{"compound": "Ag₂IrLa₈", "space_group": "#12", "method": "DFT-r2SCAN", "average Bader volume of La [Å3]": 30.5, "average Bader volume of Ir [Å3]": 35.2, "average Bader volume of Ag [Å3]": 35.5}
{"compound": "BaMgF4", "space_group": "Cmc21", "method": "GW (G₀W₀@r²SCAN)", "calculated band-gap energy [eV]": 11.59, "lab value": "optical gap = 9.5 eV (absorption onset from transmission and excitation spectra)"}
{"compound": "AlBa₂BiTe₅", "space_group": "#36", "method": "r²SCAN+rVV10", "energy separation between the two highest valence bands [eV]": 0.00}
{"compound": "NaO₆Sr₃U", "space_group": "#167", "method": "r²SCAN+U", "calculated smallest direct gap [eV]": 2.84, "bandgap calculated with spin–orbit coupling (SOC) [eV]": 2.62}
{"compound": "KSb2O4(PO4)", "space_group": "C2/c", "method": "r²SCAN shifted to the HSE06 gap", "absorption threshold for vertical transitions at α = 1 μm⁻¹ [eV]": 4.93, "calculated excess of the optical onset over the energy gap [eV]": 0.52, "absorption threshold for vertical transitions at α = 10 μm⁻¹ [eV]": 5.75, "optical absorption coefficient for vertical transitions at a wavelength of 589 nm [per μm]": 0.00, "ideal solar cell efficiency for a 0.5 μm thick absorber with direct absorption only [%]": 0.0}
{"compound": "NPdVZr₂", "space_group": "#123", "method": "DFT-r2SCAN", "N 2p PDOS per atom integrated over occupied states": 4.1, "DOS-weighted average of E − E_F over occupied N 2p states [eV]": -5.27}
{"compound": "BaLa2Mn2O7", "space_group": "I4/mmm", "method": "r²SCAN+U", "unscreened Drude plasma energy [eV]": 2.23, "lowest unscreened intraband plasma energy over electric-field directions [eV]": 0.27, "first (lowest) plasmon energy [eV]": 11.69, "α_s (opaque sample) [%]": 76, "visible transmittance T_vis at a film thickness of 10 nm [%]": 84, "hyperbolic bandwidth [eV]": 0.63}
{"compound": "PaS₆U₂", "space_group": "#71", "method": "DFT-r2SCAN", "plasma energy [eV]": 0.99, "root mean square (RMS) electron velocity on the Fermi surface [×10⁵ m/s]": 1.71, "ρ_0λ product [×10⁻¹⁶ Ω m²]": 85.8, "lowest Drude plasma frequency [eV]": 0.27, "maximum plasma energy ħω_p [eV]": 1.68, "ρλ product along the best axis [×10⁻¹⁶ Ω m²]": 30.2}
{"compound": "VFe5Ni6", "space_group": "C2/m", "method": "DFT-r2SCAN", "V_zz at the V nucleus [×10²¹ V/m²]": -0.60, "(V_xx − V_yy)/V_zz at the V site": 0.13, "V NQCC (absolute value) [MHz]": 0.749, "highest-frequency V NQR line [MHz]": 0.160}
{"compound": "CaLa₂Rh", "space_group": "#166", "method": "DFT-r2SCAN", "volume scaling exponent of the magnetic moment": -4.30, "inverse volume compressibility [GPa]": 21.9}
{"compound": "FeGe₂Zr₆", "space_group": "#189", "method": "DFT-r2SCAN", "Zr 4d PDOS per atom integrated over occupied states": 3.1, "DOS-weighted average of E − E_F over occupied Zr 4d states [eV]": -1.60, "Fe 3d PDOS per atom integrated over occupied states": 6.7, "DOS-weighted average of E − E_F over occupied Fe 3d states [eV]": -2.42, "Ge 4s PDOS per atom integrated over occupied states": 1.4, "DOS-weighted average of E − E_F over occupied Ge 4s states [eV]": -8.74}
{"compound": "Cs8At3Cl4", "space_group": "C2/m", "method": "r²SCAN+rVV10", "At 6p PDOS at E_F (states/eV/At atom)": 0.008, "Cl 3p PDOS at E_F (states/eV/Cl atom)": 0.004}
{"compound": "Ca₂Cl₂CuO₂", "space_group": "#139", "method": "DFT-r2SCAN", "slope of E_g versus pressure [meV/GPa]": 0.8, "calculated derivative of the band gap with respect to ln V [eV]": -0.03, "calculated direct-gap volume deformation potential a_V [eV]": 0.34, "volume scaling exponent of the magnetic moment": 0.07, "inverse volume compressibility [GPa]": 38.5}
{"compound": "AlZn₃Zr₄", "space_group": "#123", "method": "DFT-r2SCAN", "hyperbolic bandwidth [eV]": 0.00, "mean imaginary part of the interband dielectric function from 800 to 2500 nm": 35}
{"compound": "Cs₂GeOS₂", "space_group": "#12", "method": "r²SCAN+rVV10", "electron density-of-states effective mass [m_e]": 0.46, "effective density of states for electrons at room temperature [per cm³]": 7.9e+18, "ΔE to next CB [eV]": 0.93, "effective hole mass [m_e]": 2.6, "density of states effective mass of holes [m_e]": 3.3, "effective density of states in the valence band at room temperature [per cm³]": 1.5e+20}
{"compound": "Ge₂NaPd₃", "space_group": "#74", "method": "DFT-r2SCAN", "average partial charge on sodium by Bader partitioning [e]": 0.84, "average partial charge on palladium by Bader partitioning [e]": -0.42, "average partial charge on germanium by Bader partitioning [e]": 0.21}
{"compound": "CsHO₁₀P₃V", "space_group": "#15", "method": "r²SCAN+U", "effective hole mass along a direction 2° from the a axis [m_e]": 12, "b-axis hole effective mass [m_e]": 24}
{"compound": "CuO", "space_group": "#12", "method": "r²SCAN+U", "average partial charge on copper by Bader partitioning [e]": 1.17, "average partial charge on oxygen by Bader partitioning [e]": -1.17}
{"compound": "Al₂CNOSc", "space_group": "#166", "method": "DFT-r2SCAN", "electron band mass [m_e]": 1.60}
{"compound": "Cl₃Tc", "space_group": "#12", "method": "r²SCAN+rVV10 shifted to the HSE06 gap", "principal index of refraction at λ = 589 nm with vibration direction 8° from c": 2.40, "refractive index n for 589 nm light polarised nearly normal to the b–c plane": 3.32, "refractive index n_b at 589 nm": 4.57}
{"compound": "In2VBr5", "space_group": "Fmm2", "method": "r²SCAN+U+rVV10", "ΔE_f [eV atom⁻¹]": -0.81}
{"compound": "BaN", "space_group": "#12", "method": "r²SCAN+rVV10", "Ba 5p PDOS per atom integrated over occupied states": 5.9, "DOS-weighted average of E − E_F over occupied Ba 5p states [eV]": -13.81, "N 2p PDOS per atom integrated over occupied states": 3.8, "DOS-weighted average of E − E_F over occupied N 2p states [eV]": -4.52}
{"compound": "AlPSe", "space_group": "#11", "method": "r²SCAN+rVV10", "density of states effective mass of holes [m_e]": 2.1, "effective density of states in the valence band at room temperature [per cm³]": 7.6e+19, "energy separation between the two highest valence bands [eV]": 1.08}
{"compound": "AgPu₂RbS₄", "space_group": "#63", "method": "r²SCAN+rVV10", "effective density of states in the valence band at room temperature [per cm³]": 5.4e+18, "E(VB) − E(VB−1) in the spin channel of the valence-band maximum [eV]": 0.23, "magnitude of the VBM offset between spin channels [eV]": 1.37}
{"compound": "In5Cl4F3", "space_group": "C2/m", "method": "DFT-HSE06", "calculated band-gap energy [eV]": 2.49}
{"compound": "K2LaTa5O15", "space_group": "P4/mbm", "method": "r²SCAN shifted to the HSE06 gap", "absorption threshold for vertical transitions at α = 1 μm⁻¹ [eV]": 4.68, "calculated excess of the optical onset over the energy gap [eV]": 0.61, "absorption threshold for vertical transitions at α = 10 μm⁻¹ [eV]": 4.97, "optical absorption coefficient for vertical transitions at a wavelength of 589 nm [per μm]": 0.00, "ideal solar cell efficiency for a 0.5 μm thick absorber with direct absorption only [%]": 0.0}
{"compound": "F₁₂Fr₂RbV₃", "space_group": "#148", "method": "DFT-HSE06", "calculated smallest direct gap [eV]": 3.35, "bandgap calculated with spin–orbit coupling (SOC) [eV]": 3.35}
{"compound": "Cu₂O₇Sr₄", "space_group": "#14", "method": "DFT-r2SCAN", "V_zz at the Cu nucleus [×10²¹ V/m²]": -11.2, "(V_xx − V_yy)/V_zz at the Cu site": 0.10, "Cu NQCC (absolute value) [MHz]": 59.8, "highest-frequency Cu NQR line [MHz]": 30.0}
{"compound": "C16H38Cl2CuN6O8", "space_group": "P-1", "method": "r²SCAN+rVV10", "electron density-of-states effective mass [m_e]": 11, "effective density of states for electrons at room temperature [per cm³]": 8.9e+20, "splitting between the lowest CB and the next like-spin CB [eV]": 3.02, "energy of the opposite-spin conduction band minimum above the CBM [eV]": 3.03, "density of states effective mass of holes [m_e]": 11, "effective density of states in the valence band at room temperature [per cm³]": 9.7e+20}
{"compound": "N₃Ti₄Zn₃Zr₂", "space_group": "#15", "method": "DFT-r2SCAN", "Zr 4d PDOS per atom integrated over occupied states": 3.0, "DOS-weighted average of E − E_F over occupied Zr 4d states [eV]": -2.36, "Ti 3d PDOS per atom integrated over occupied states": 2.8, "DOS-weighted average of E − E_F over occupied Ti 3d states [eV]": -2.44, "Zn 3d PDOS per atom integrated over occupied states": 9.9, "DOS-weighted average of E − E_F over occupied Zn 3d states [eV]": -7.13}
{"compound": "CaAu2P", "space_group": "Cm", "method": "DFT-r2SCAN", "absorptive part of the interband relative permittivity at 3 eV": 23, "absorptive part of the interband relative permittivity at 5 eV": 5.5}
{"compound": "NiAs-type CrSe", "method": "DFT-r2SCAN", "resistivity–mean free path product along the worst axis [×10⁻¹⁶ Ω m²]": 45.5, "current spin polarization [%]": 100}